DFT results

Cd<sub>2</sub>SeTe [No. 8] / DFT-PBE (remark: doubtful: it includes the strain energy of another functional's geometry) / formation energy: -0.52 eV/atom
In<sub>2</sub>MnPbTe<sub>4</sub> [No. 121] / DFT-PBEsol / density: 7.316 g/cm3 / average nearest-neighbor distance: 2.867 angstrom / a-axis length: 7.477 angstrom / c-axis lattice parameter: 8.137 angstrom / mean distance between the lead site and the 4 closest atoms: 3.316 angstrom
h-BN [No. 194], under an applied pressure of 1 GPa / rev-vdW-DF2 (remark: without LO-TO splitting) / highest Γ-point phonon frequency: 1352 1/cm; vs experiment: BN (hexagonal, AA' stacking, P63/mmc) at ambient pressure: highest zone-centre phonon = 1366 cm⁻¹ (Raman spectroscopy)
Cu<sub>6</sub>GaPb [No. 25], -3% strain applied along the [100] axis / optB88-vdW / mean density of states in a window of roughly ±0.2 eV centred on E<sub>F</sub>: 0.294 states/eV per atom / energy difference ΔE with respect to the unstrained lattice: 4.184 meV/atom / longitudinal stress in uniaxial tension (+) or compression (−): -3.228 GPa
AuCu3-type Pd<sub>3</sub>Mg / DFT-PBE / atomic volume: 15.6 A^3/atom
rock-salt SrS [Fm-3m] / DFT (r2SCAN) / density: 3.596 g/cm3 / average nearest-neighbor distance: 3.023 angstrom / a-axis length: 6.047 angstrom / mean distance between the sulfur site and the 6 closest atoms: 3.023 angstrom; vs experiment: density = 3.643 g/cm³, a = 6.02 Å (298 K)
SnTiO<sub>2</sub> [No. 166] / DFT (r2SCAN) (remark: doubtful) / mean density of states in a window of roughly ±0.2 eV centred on E<sub>F</sub>: 0.521 states/eV per atom
SnReSe<sub>2</sub>Te<sub>2</sub> [No. 6] / r2SCAN+rVV10 / mean density of states in a window of roughly ±0.2 eV centred on E<sub>F</sub>: 0.442 states/eV per atom
Mn<sub>2</sub>AuZn [No. 123], +1.5% strain applied along the [110] axis / DFT-PBE (remark: not the ground state) / mean ε<sub>trans</sub>: -0.506 %
Ga<sub>4</sub>PAs<sub>3</sub> [No. 7], (010) in-plane biaxial strain of +3%, no out-of-plane cell relaxation / DFT (r2SCAN) / effective mass of electrons: 0.05 m0; vs experiment: GaP0.25As0.75 (alloy, F-43m): electron mass = 0.15 m_e (5.7e+18 carriers per cm³, 300 K, n-type, reflectivity and Faraday rotation)
In<sub>2</sub>SeS [No. 187], (0001) in-plane biaxial strain of +2%, no out-of-plane cell relaxation / vdW-DF-C09 / energy difference ΔE with respect to the unstrained lattice: 6.235 meV/atom / average in-plane stress (σ<sub>xx</sub> + σ<sub>yy</sub>)/2 (tensile > 0): 1.741 GPa
In2BiF [P4/nmm] / DFT (LDA) / atomic volume: 24.6 A^3/atom
Mg<sub>2</sub>AlTaO<sub>6</sub> [No. 225] / DFT-PBEsol / calculated VBM–CBM gap: 1.61 eV
Sr<sub>2</sub>TiSnO<sub>6</sub> [No. 225] / rigid-ion Morse (force field) / bulk modulus K: 162 GPa
PbLaFe<sub>2</sub>O<sub>6</sub> [No. 155] / DFT-PBEsol / mean density of states in a window of roughly ±0.2 eV centred on E<sub>F</sub>: 0.366 states/eV per atom / spin polarization near E<sub>F</sub>: -51.59 % / largest atomic spin magnetic moment: 2.695 Bohr magnetons
Mo4Mn2InO17 [P-3m1] / DFT (r2SCAN) / largest atomic spin magnetic moment: 2.480 Bohr magnetons
InAl<sub>3</sub>O<sub>6</sub> [No. 146], +0.75% equibiaxial strain in (10-10) / DFT-PBE / energy difference ΔE with respect to the unstrained lattice: 1.127 meV/atom / average in-plane stress (σ<sub>xx</sub> + σ<sub>yy</sub>)/2 (tensile > 0): 2.760 GPa
Cd<sub>8</sub>SSe<sub>4</sub>Te<sub>3</sub> [No. 156], +1% equibiaxial strain in (0001) / PET-OMAD-S (machine-learned potential) / energy difference ΔE with respect to the unstrained lattice: 1.417 meV/atom / average in-plane stress (σ<sub>xx</sub> + σ<sub>yy</sub>)/2 (tensile > 0): 0.749 GPa
HfTiO<sub>4</sub> [No. 4], +0.5% strain applied along the [100] axis / DFT-PBE (remark: doubtful) / harmonic mean of the directional hole effective masses: 2.951 m0
CaAl<sub>2</sub>HfO<sub>6</sub> [No. 44], under an applied pressure of 12 GPa / DFT-PBE / a-axis length: 5.149 angstrom / lattice constant b: 7.293 angstrom / c-axis lattice parameter: 5.106 angstrom / density: 6.384 g/cm3 / average nearest-neighbor distance: 1.915 angstrom / min. Ca–1NN distance: 2.169 angstrom
CoPtCu<sub>4</sub> [No. 166] / DFT (r2SCAN) / calculated VBM–CBM gap: 0.00 eV
delta-TiH2 [Fm-3m] / DFT-PBEsol / a-axis length: 4.376 angstrom / density: 3.954 g/cm3 / average nearest-neighbor distance: 1.895 angstrom / closest interatomic contact involving titanium: 1.895 angstrom; vs experiment: a = 4.448 Å (CaF2 type), density = 3.752 g/cm³ (fcc)
Zr<sub>3</sub>Ag<sub>3</sub>Hg<sub>2</sub> [No. 25], under an applied pressure of 8 GPa / DFT-PBEsol / mean density of states in a window of roughly ±0.2 eV centred on E<sub>F</sub>: 0.606 states/eV per atom
rocksalt NaBr / revPBE+D3(BJ) / atomic volume: 25.7 A^3/atom; vs experiment: volume = 26.65 Å³/atom (305 K, diffraction)
YMn2Ge2C [P4/mmm], at the lattice parameters of LaMn2Ge2C / DFT-PBE / net spin moment: 0.29 μB per atom
TiW4 [C2/m] / DFT-PBEsol / formation energy: -0.08 eV/atom
MgScSe<sub>2</sub>I [No. 119], under an applied pressure of 3 GPa / DFT-PBEsol / lowest ω<sub>opt</sub>(Γ) (< 0 if imaginary): 17.04 1/cm
Sn<sub>2</sub>SeTe<sub>3</sub> [No. 156], in the Mo<sub>2</sub>SeTe<sub>3</sub> lattice / DFT-PBE / calculated VBM–CBM gap: 0.00 eV
rocksalt MgO / GW (G₀W₀@LDA) / calculated VBM–CBM gap: 7.51 eV; vs experiment: band gap = 7.7 eV (rock salt)
Pt<sub>2</sub>Pd<sub>4</sub>GeSi<sub>2</sub> [No. 38], -1.6% strain applied along the [001] axis / SevenNet-l3i5 (machine-learned potential) / atomic volume: 15.0 A^3/atom
W<sub>2</sub>TeO<sub>9</sub> [No. 65] / PET-OMAD-S (machine-learned potential) / atomic volume: 15.2 A^3/atom
D019 Ti<sub>3</sub>Al, -0.75% equibiaxial strain in (0001) / MACE-MPA-0 (machine-learned potential) / lowest ω<sub>opt</sub>(Γ) (< 0 if imaginary): 126.5 1/cm